{"formula": "kochkarite (PbBi4Te7)", "case": "ε_biax = -1.5% in the (0001) plane", "xc": "PBE+D3(BJ)", "hole effective mass (harmonic mean over directions) [m_e]": 0.068, "strain-induced change in total energy [meV/atom]": 3.131, "mean in-plane stress (negative in compression) [GPa]": -0.995}
{"formula": "ordered Hf0.5Ti0.5S2", "sg": "P-3m1", "case": "ε_biax = -2% in the (0001) plane", "xc": "hybrid DFT (HSE06)", "calculated minimum direct energy gap [eV]": 1.177}
{"formula": "MgCd2S3", "sg": "P63mc", "case": "ε_biax = +2% in the (10-10) plane", "xc": "DFT-PBE", "mean atomic volume [A^3/atom]": 25.6}
{"formula": "SrLuAl4Ge4", "sg": "P2/m", "xc": "DFT (r2SCAN)", "remark": "doubtful: it includes the strain energy of another functional's geometry", "formation energy [eV/atom]": -0.43}
{"formula": "ordered PbSe0.6Te0.4", "sg": "C2/m", "xc": "rev-vdW-DF2", "mean atomic volume [A^3/atom]": 32.7}
{"formula": "NaAuBr2", "sg": "R-3m", "case": "under 0.5 GPa", "xc": "optB88-vdW", "calculated minimum direct energy gap [eV]": 0.976}
{"formula": "ordered In0.5Al0.5YN2", "sg": "P3m1", "case": "ε_biax = +1% in the (0001) plane", "xc": "DFT (LDA)", "CBM effective mass [m_e]": 0.17}
{"formula": "1T-PtSe2", "sg": "P-3m1", "case": "+2% biaxial strain in the (0001) plane", "observed": "unstrained PtSe2 (P-3m1): volume = 20.18 Å³/atom (diffraction)", "xc": "vdW-DF-cx", "mean atomic volume [A^3/atom]": 20.9}
{"formula": "TiTaAl6", "sg": "Cmmm", "case": "+1.5% biaxial strain in the (010) plane", "xc": "PET-OMAD-S (machine-learned potential)", "mean atomic volume [A^3/atom]": 16.0}
{"formula": "MnCoNi2", "sg": "Pmmm", "xc": "DFT (LDA)", "magnetic moment [μ_B/atom]": 1.37}
{"formula": "Cs2PtBr3F3", "sg": "Fmm2", "xc": "DFT (r2SCAN)", "remark": "doubtful", "unit-cell parameter a [Å]": 9.457}
{"formula": "RbGaCuAs2", "sg": "P-4m2", "xc": "DFT (LDA)", "remark": "doubtful", "DOS within ~0.2 eV of E_F [states/eV per atom]": 0.205}
{"formula": "BiSb3Se6", "sg": "R3m", "xc": "DFT (LDA)", "lowest Γ-point phonon frequency excluding acoustic modes (imaginary reported as negative) [cm⁻¹]": 24.32}
{"formula": "zinc monoxide", "sg": "Fm-3m", "case": "fixed NiO cell", "observed": "unstrained ZnO (hexagonal, P63mc): band gap = 3.3 eV", "xc": "optB88-vdW", "calculated minimum direct energy gap [eV]": 3.098}
{"formula": "GeSb2Se2Te2", "sg": "I-4m2", "xc": "PBE+SOC", "remark": "doubtful: it includes the strain energy of another functional's geometry", "formation energy [eV/atom]": -0.05}
{"formula": "lead monoselenide", "sg": "P63/mmc", "observed": "PbSe (rocksalt, Fm-3m): smallest direct gap = 0.29 eV (300 K, direct)", "xc": "DFT-PBE", "calculated minimum direct energy gap [eV]": 1.183}